First-principles data

Y$_3$PtZn$_2$ [P4/mmm] was studied in DFT (PBEsol), where its V/N equals 21.3 Å³/atom.
Within DFT (PBEsol), TaTiCo$_2$Pt$_2$Al$_2$ [Pmm2] ((1,1) superlattice) is found to have a V/N of 13.9 Å³/atom.
Within DFT (r2SCAN), MoWAg2CuAl3 [P4mm] (1 + 1 superlattice) is found to have a V/N of 15.2 Å³/atom.
NaAgCd$_2$In$_2$S$_6$ [Pc] ((2,2) superlattice) was studied in DFT (PBEsol), where its V/N equals 25.0 Å³/atom.
ordered Si$_{0.5}$Ge$_{0.5}$O$_2$ [I$\bar{4}$] ((1,1) superlattice) was studied in PET-MAD-S 1.6 (machine-learned potential), where its V/N equals 15.3 Å³/atom.
Within TPSS, Ti$_2$Cr [I4/mmm] is found to have a V/N of 14.7 Å³/atom.
Within DFT (PBEsol), BaCa$_2$Zn$_2$Cd$_2$ [R$\bar{3}$m] is found to have a V/N of 28.7 Å³/atom.
Within DFT (PBEsol), BaCuAs [P63/mmc] is found to have a V/N of 24.5 Å³/atom.
monoclinic Cu2SiS3 [Cc] was studied in DFT (PBEsol), where its V/N equals 17.2 Å³/atom.
Within PET-OMat-S (machine-learned potential), Hf$_2$RuRh [P4/mmm] ((2,2) superlattice) is found to have a V/N of 17.2 Å³/atom.
tetragonal SiS2 [I-42d] was studied in PET-OMat-S (machine-learned potential), where its V/N equals 23.3 Å³/atom. Experimentally, SiS2 (I-42d) has a volume of 21.34 Å³/atom (diffraction).
K$_2$Na$_2$PoTe [P4/nmm] ((2,2) superlattice) was studied in DFT (PBEsol), where its V/N equals 35.3 Å³/atom.